With r2SCAN, we obtain for Ca3MgCu2 (P4/mmm) a computed band gap of 0.00 eV. With PBEsol, we obtain for Ba2La4SO7 (R3m) (+3% biaxial strain in the (0001) plane) a computed band gap of 3.43 eV. Calculations on SnPbTi2O6 (I4mm) with HSE06 yield a computed band gap of 2.28 eV. In experiments on CdF2 (Fm-3m), the band gap is 8.0 eV (cubic fluorite). Calculations on cubic CdF2 with rSCAN yield a computed band gap of 3.71 eV. With SOGGA, we obtain for NbW2C2N (Amm2) a computed band gap of 0.00 eV. With r²SCAN50, we obtain for MgInAlO4 (R3m) a computed band gap of 7.72 eV. With rSCAN, we obtain for AlB2P2As (Imm2) a computed band gap of 0.50 eV. Calculations on LiHfIrGe (F-43m) (on the lattice of LiHfIrSn) with HSE06 yield a computed band gap of 1.19 eV. With HSE12s, we obtain for ZrNi2Cu (I-4m2) a computed band gap of 0.00 eV. With HSE06, we obtain for BaSrTa2O6 (P4/mmm) (+3.6% shear strain between [001] and [110]) a computed band gap of 0.00 eV. Experiment gives CdZnSe2 (alloy, F-43m) a band gap of 2.1 eV (experimental value quoted from Adachi's 2009 compilation). With DSH, we obtain for CdZnSe2 (Cm) a computed band gap of 2.29 eV. With HSE06, we obtain for K3Nb2BiO9 (P-3m1) a computed band gap of 2.82 eV. Calculations on Au2Ga2Te3Se (C2) with HSE06 yield a computed band gap of 0.21 eV. With BEEF-vdW, we obtain for Sn5STe4 (R-3m) (on the lattice of Pb5STe4) a computed band gap of 0.17 eV. Calculations on Sc2HfN2 (R-3m) with HSE03+SOC yield a computed band gap of 0.00 eV. Calculations on GaAl2P3 (C222_1) with HSE06 yield a computed band gap of 2.29 eV.